First-principles data

r2SCAN meta-GGA run on AgInLa6 (space group P-6m2, No. 187), fixed Eu6AgIn cell finished: density of states N(E) averaged over approximately E_F ± 0.2 eV = 1.314 states/eV per atom
GGA-PBE run on LaPd2Si2 (space group I4/mmm, No. 139), +0.75% (001) biaxial strain finished: density of states N(E) averaged over approximately E_F ± 0.2 eV = 0.502 states/eV per atom, strain energy = 0.923 meV per atom, average in-plane normal stress (+ tensile, − compressive) = 1.152 GPa
PBE0@PBE run on O4SeZn (space group Cmcm, No. 63) finished: calculated E_g = 4.53 eV
optB88-vdW run on CdMgTe2 (space group P3m1, No. 156), pressure: 4 GPa finished: m_h* (harmonic average over directions) = 0.322 mₑ
GGA-PBEsol run on YPb3 (space group Pm-3m) finished: ρ_0λ averaged over transport directions = 10.04 10⁻¹⁶ Ω m²
rev-vdW-DF2 run on Hg2SeTe (space group P3m1, No. 156) (remark: without LO-TO splitting) finished: highest phonon wavenumber at q = 0 (without LO–TO splitting) = 153 1/cm
GGA-PBEsol run on tetragonal perovskite O3PbTi (remark: without LO-TO splitting) finished: highest phonon wavenumber at q = 0 (without LO–TO splitting) = 660 1/cm; vs experiment: highest zone-centre phonon = 626.8 cm⁻¹ (tetragonal perovskite, ceramic, 300 K, unpolarised Raman)
MACE-MPA-0+D3(BJ) (machine-learned potential) run on rock-salt HLi, -3% (111) biaxial strain finished: V/N = 7.0 Å³/atom; vs experiment: unstrained HLi (Fm-3m): volume = 8.45 Å³/atom (diffraction)